Computed values

r²SCAN+SOC gives the (110) face of AlBiS2 in P2/c (9.6-Å-thick slab) an ionization potential of 5.6 eV.
mBEEF gives F_N in HfZrN in P3m1 (1 of 9 replaced) a DOS within ~0.4 eV of EF of 0.625 states/eV per atom.
HSE06 hybrid DFT gives Ir_Rh in MgZrRh in Pnma (1 of 8 replaced) an energy of substitution of -0.2 eV.
HSE06 hybrid DFT predicts that Ge_Ga in Pt4GaSi in P4/mmm (1 of 4 replaced) has an energy of substitution of 0.5 eV.
GGA-PBEsol predicts that NiCu2Al2 in Cm has a volume of 12 Å3/atom.
r²SCAN+D3(BJ)+SOC predicts that neutral S_i in Zn6S2SeTe3 in Cm (36-atom cell, μi = μi(pure element)) (remark: doubtful: it includes the strain energy of another functional's geometry) has an E_form of 0.4 eV.
r2SCAN meta-GGA predicts that the (10-10) face of La3RhPt2In3 in P-62m (13.3-Å-thick slab) has a γ_surf of 1.1 J/m2.
BEEF-vdW predicts that Zr3Sn in Pmmn has a DOS within ~0.4 eV of EF of 0.960 states/eV per atom.
GGA-PBEsol predicts that Ce substituting for Nd in NdBi2O4I in P4/mmm (1 in 4) has a unit-cell edge length a of 3.956 Å, a c of 9.457 Å, an average bond length at the dopant site (8 nearest neighbors) of 2.414 Å and a ΔV/V (per-atom volumes) of -0.026 %.
GGA-PBEsol predicts that a (11-20) surface slab of KBaBi (ca. 12 Å thick) has a unit-cell edge length a of 7.415 Å, a lattice parameter b of 10.49 Å, an avg. NN distance rNN of 3.523 Å and a separation of the outermost nuclei along the surface normal of 9.428 Å.
HSE06 hybrid DFT predicts that MgCd5Te6 in P2 has a calculated largest gap near EF of 1.798 eV and a calculated E_LUMO − E_HOMO of 1.798 eV.
PET-MAD-S 1.6 (machine-learned potential) gives the (100) surface of Ti2NbZn in I4/mmm (5.9 Å film) a γ_surf of 2.0 J/m2.
Measurements on LaS (Fm-3m) find a volume of 24.24 Å³/atom (diffraction). r2SCAN meta-GGA gives B1 LaS a volume of 26 Å3/atom.
GGA-PBEsol predicts that Pb_Ga in CrPt6Ga in P4/mmm (1 of 4 replaced) has an energy of substitution of 1.8 eV.
sX-LDA predicts that the (11-20) face of InSbTe2 in R3m (8.6-Å-thick slab) has an ionization potential of 4.7 eV.
GGA-PBEsol gives the (110) surface of VRh4Pt4 in I4/mmm (5.8 Å film) a DOS within ~0.2 eV of EF of 1.269 states/eV per atom.
rVV10 predicts that neutral V_S (3-fold site) in Bi2Sb4S2Te7 in P3m1 (45-atom cell, μi = μi(pure element)) has an E_form of 1.5 eV.
HISS gives the (010) face of GdSi in Pnma (7.7-Å-thick slab) a total magnetic moment per atom of 3.8 μB/atom.
LDA (VWN) predicts that Ag_Ir (6-fold site) in Sc4Ir7Ge6 in Im-3m (7.14% Ag substitution) has a DOS within ~0.4 eV of EF of 0.414 states/eV per atom.
SevenNet-0 (machine-learned potential) gives Ba8Zn3HgAs2P6 in P1 an enthalpy of formation of -0.9 eV/atom.
optB88-vdW gives Mg2Mo3O8 in P63mc (remark: doubtful: this method may have relaxed the cell to another structure than the given one) a calculated largest gap near EF of 0.858 eV and a calculated E_LUMO − E_HOMO of 0.858 eV.
r2SCAN meta-GGA predicts that Sc3Ga3Al2N8 in C2/m has a calculated largest gap near EF of 2.231 eV and a calculated E_LUMO − E_HOMO of 2.231 eV.
WC predicts that MgNi2Al in P4/mmm has a DOS within ~0.2 eV of EF of 0.526 states/eV per atom and a ⟨vF⟩ of 4.954 10⁵ m/s.
DFT-LDA predicts that Sc6AsS5 in C2/m has a DOS within ~0.4 eV of EF of 0.446 states/eV per atom.
PET-MAD-S 1.6 (machine-learned potential) gives Ba2La2Zr3TiN10 in I4mm a compression modulus of 135 GPa.
HSE06 hybrid DFT predicts that neutral V_Mn in a sheet of CrMnSe4 (36-atom simulation cell) (remark: doubtful: this k-mesh is coarse for a metal) has a vacuum work function of 6.0 eV.
HISS gives the (100) face of Ti2NbC in C2/m (9.9-Å-thick slab) a DOS within ~0.2 eV of EF of 0.686 states/eV per atom.
HSE06 hybrid DFT predicts that the (110) face of Nb4Ir5Zn in P4/mmm (8.1-Å-thick slab) has a DOS within ~0.2 eV of EF of 0.688 states/eV per atom.
GGA-PBEsol predicts that SrNi4O8 in R-3m has a degree of spin polarisation around EF of 45.34 %.
HSE06 hybrid DFT predicts that the (11-20) face of Li2SrSe2 in P-3m1 (8.6-Å-thick slab) has a calculated Eg^dir of 3.537 eV.
HSE06 hybrid DFT gives the (11-20) face of Mg2Pb2SnS5 in R-3m (3.9-Å-thick slab) a calculated Eg^dir of 2.908 eV.
MACE-MPA-0 (machine-learned potential) predicts that neutral In_Ga (site 2 of 2) in InGa2P3 in Pmn21 (24-atom cell, μi = μi(pure element)) has an E_form of 0.5 eV.